DFT results

* Sc2Si (Pnma): r2SCAN field gradient Vzz (Si) 1.64 ×10²¹ V/m², field gradient's asymmetry (Si) 0.74
* LaIrCuSi2 (I-4m2): r2SCAN colour CIELAB (L*) 72, colour CIELAB (a*) 0.00, colour CIELAB (b*) 8, colour CIELAB (C*) 8
* La2NiSnO6 (R-3): r2SCAN+U hole mass (in the ab plane) 1.2 m_e, hole mass (along c) 1.0 m_e
* Ba6Nb2O11 (P1): HSE06 theoretical band gap 4.91 eV
* Y3In3HfSe8 (R-3m): r2SCAN+rVV10 mean electron mass 0.59 m_e
* Sr2SnO4 (strontium orthostannate) (Pbam): r2SCAN gap slope with pressure 43.8 meV/GPa, theoretical gap slope with log volume -5.08 eV, theoretical least direct gap slope with log volume -4.99 eV, hydrostatic bulk modulus 116 GPa; vs experiment: Sr2SnO4 (I4/mmm): bulk modulus = 122 GPa (powder, synchrotron XRD in a diamond anvil cell)
* Ag4Zn7Al (Cm): r2SCAN nearest neighbours (Ag–Zn) 2.53 Å, nearest neighbours (Zn–Zn) 2.60 Å, nearest neighbours (Ag–Al) 2.69 Å, nearest neighbours (Zn–Al) 2.69 Å
* Nb2Au (I4/mmm): r2SCAN resistivity times mean free path along worst axis 13.4 ×10⁻¹⁶ Ω m²
* RbSrIrCl6 (P312): r2SCAN+rVV10 theoretical least direct gap with spin-orbit coupling 2.34 eV
* NbVW (Cmme): r2SCAN width of hyperbolic range 0.00 eV, mean interband ε2 from 800 to 2500 nm 48
* CsReOF6 (P21/c): HSE06 theoretical least direct gap 5.16 eV, theoretical band gap with spin-orbit coupling 5.02 eV, theoretical least direct gap with spin-orbit coupling 5.02 eV
* La4PSeS2 (P2/m): r2SCAN+rVV10 electrons per atom (filled shells, La 5d) 2.0, electrons per atom (filled shells, La 4f) 0.2, band centre from the Fermi level (filled shells, La 4f) -2.47 eV, electrons per atom (filled shells, P 3p) 3.7, band centre from the Fermi level (filled shells, P 3p) -2.74 eV, electrons per atom (filled shells, Se 4p) 4.5
* C7H17NaO10 (P21): r2SCAN+rVV10 electrons per atom (filled shells, H 1s) 0.5, band centre from the valence band top (filled shells, H 1s) -5.60 eV, electrons per atom (filled shells, C 2p) 2.4, band centre from the valence band top (filled shells, C 2p) -5.10 eV, electrons per atom (filled shells, O 2p) 4.8, band centre from the valence band top (filled shells, O 2p) -3.45 eV
* PuHBr4 (P-1): r2SCAN+rVV10 electron mass within layers 6.6 m_e, electron density of states mass 7.0 m_e, effective density of conduction states at 300 K 4.6e+20 per cm³, distance to the next conduction band of its spin 0.01 eV, distance to the conduction bottom of the other spin 1.69 eV, hole density of states mass 17 m_e
* Ca3Fe6Sn2O16 (Pm): r2SCAN+U hole mass (along b) 0.82 m_e
* VAg2Au8 (P-1): r2SCAN largest spin moment within a sphere 2.43 μB